{"formula": "Lu₃AlO", "sg": "Pm3̄m", "xc": "SevenNet-l3i5 (machine-learned potential)", "E_form [eV atom⁻¹]": -1.44}
{"formula": "VCrN", "sg": "P31m", "case": "superlattice with 1/1 periodicity", "xc": "PET-OMat-S (machine-learned potential)", "E_form [eV atom⁻¹]": -0.73}
{"formula": "neptunyl fluoride", "case": "2D sheet, 2L, parallel, top-layer O over bottom-layer F", "xc": "HSE03", "largest local magnetic moment (spin contribution) [μB]": 1.122}
{"formula": "Tl2K2SeS", "sg": "Pmc21", "case": "1 + 1 superlattice", "xc": "DFT-LDA", "remark": "doubtful: it includes the strain energy of another functional's geometry", "E_form [eV atom⁻¹]": -0.83}
{"formula": "CaLaCu2Ge4", "sg": "Amm2", "xc": "PET-OMat-S (machine-learned potential)", "E_form [eV atom⁻¹]": -0.53}
{"formula": "ScCoBC", "sg": "Pmm2", "case": "3 + 3 superlattice", "xc": "GGA-PBEsol", "mean density of states in a window of roughly ±0.4 eV centred on EF [states/eV per atom]": 0.585}
{"formula": "Y₂Co₃RuSi₂Ge₂", "sg": "Pmm2", "case": "superlattice with 1/1 periodicity", "xc": "PET-OMat-S (machine-learned potential)", "E_form [eV atom⁻¹]": -0.72}
{"formula": "CaPdAlSi", "sg": "R3m", "xc": "RPA@r2SCAN", "E_form [eV atom⁻¹]": -0.55}
{"formula": "L12 Pt₃Ag", "sg": "Pm3̄m", "xc": "MACE-MPA-0 (machine-learned potential)", "E_form [eV atom⁻¹]": 0.06}
{"formula": "A15 Nb₃Te", "xc": "SCAN", "remark": "doubtful: it includes the strain energy of another functional's geometry", "E_form [eV atom⁻¹]": -0.26}
{"formula": "A15 Mo₃Sn", "xc": "r²SCAN", "atomic volume [Å³ per atom]": 16.5}
{"formula": "MgMnMo₂O₈", "sg": "P2", "case": "superlattice with 1/1 periodicity", "xc": "SevenNet-0 (machine-learned potential)", "incompressibility [GPa]": 116}
{"formula": "germanium disulfide", "sg": "P4₂/nmc", "experimental value": "a = 3.469, c = 10.975 Å (powder, Rietveld refinement); GeS2 (phase not stated): density 2.9 g/cm³", "xc": "r2SCAN+D3(BJ)", "unit-cell parameter a [Å]": 3.472, "c-axis lattice parameter [Å]": 11.00, "ρ [g/cm³]": 3.424, "average nearest-neighbor distance [Å]": 2.233, "mean S–neighbor distance (2 nearest neighbors) [Å]": 2.233}
{"formula": "Ta₂Co", "sg": "I4/mcm", "xc": "LAK", "R(589 nm) [%]": 54.86, "index of refraction n for 589 nm light": 3.576, "extinction coefficient k at 589 nm": 3.278, "index of refraction n for 193 nm light": 1.708, "extinction coefficient k at 193 nm": 2.535}
{"formula": "Co₂PtPdCuSi", "sg": "P4̄m2", "case": "superlattice with 2/2 periodicity", "xc": "MACE-MPA-0 (machine-learned potential)", "atomic volume [Å³ per atom]": 14.6}
{"formula": "Au₆CuPdIn₂", "sg": "P3m1", "case": "superlattice with 2/2 periodicity", "xc": "r²SCAN", "atomic volume [Å³ per atom]": 19.6}